Computed values

Within PBE, Ta2O5 (Pbam) is found to have a volume of 17.4 Å³ per atom. Experiment gives Ta2O5 (Pmmm) a volume of 12.73 Å³/atom (diffraction).

FePt5 (P-3m1) was studied in SevenNet-l3i5 (machine-learned potential) (remark: without LO-TO splitting), where its maximum zone-center phonon frequency (no LO-TO splitting) equals 248 cm-1.